Simulation summary

Cd6SSe5 (Cm) by PET-OMAD-S+D3(BJ) (machine-learned potential) => mean atomic volume 26.7 Å3/atom
trigonal ordered In0.5Ga0.5Te (P3m1) by HSE06@PBE => computed bandgap energy 0.53 eV
hexagonal NiNbS4 (P-6m2), +2.4% biaxial strain in the (0001) plane by r²SCAN+rVV10 => mean atomic volume 19.1 Å3/atom
monoclinic HfGe2Si3N8 (C2), -3% biaxial strain in the (001) plane by DFT (PBEsol) => computed bandgap energy 1.66 eV
tetragonal EuCo2C2 (I4/mcm) by PBE+U => largest local magnetic moment (spin contribution) 6.690 μ_B
trigonal NbReSe2Te2 (P3m1) by MACE-MPA-0 (machine-learned potential) (remark: doubtful: it includes the strain energy of another functional's geometry) => formation energy -0.26 eV/atom
tetragonal Pd3Ni3Mn2N2 (P4mm), +1.6% uniaxial strain along [001], other dimensions held by DFT (PBE) => magnetization M 1.01 μB/atom
CaMg2Bi2 (P-3m1) by DFT (PBE) => stiffness matrix element C13 18.98 GPa, stiffness matrix element C33 59.62 GPa, stiffness matrix element C44 23.24 GPa, Poisson's ratio (Voigt–Reuss–Hill average) 0.238, longitudinal sound velocity vl (polycrystalline) 3.447 km/s, isotropic aggregate VS 2.020 km/s
V2STe2 (P-6m2), spins alternating (11-20) planes by TPSS => electronic DOS in a window of about ±0.4 eV centered on the Fermi energy 0.674 states/eV per atom, largest local magnetic moment (spin contribution) 1.307 μ_B
rhombohedral InGaSSe (R3m) by PET-OMat-S (machine-learned potential) (remark: doubtful: it includes the strain energy of another functional's geometry) => formation energy -0.51 eV/atom
rhombohedral Al4C3 by DFT (PBEsol) => mean atomic volume 11.5 Å3/atom; vs observed: volume = 11.42 Å³/atom (diffraction)
rock-salt GeSe (Fm-3m) by DFT (PBE) => arithmetic mean of the Voigt and Reuss shear moduli 44.41 GPa, E_VRH 106.0 GPa, stiffness matrix element C11 158.1 GPa, stiffness matrix element C12 7.33 GPa, stiffness matrix element C44 30.70 GPa, Poisson's ratio (Voigt–Reuss–Hill average) 0.193
monoclinic ZrPtS4 (C2/m), +1.6% uniaxial strain along [001], other dimensions held by SCAN => harmonic average of the effective mass of holes over crystal directions 0.827 m_e
Ga3PAsSb (P3m1) by DFT (PBEsol) => bulk modulus B 65 GPa
orthorhombic KCo3F10 (Pma2) by PBE+U => unit-cell edge length a 7.575 Å, length of lattice vector b 6.446 Å, c-axis lattice parameter 7.203 Å
tetragonal Li2ZnSnS4 (I-42m), +0.75% uniaxial strain along [100] by DFT-LDA => mean atomic volume 20.1 Å3/atom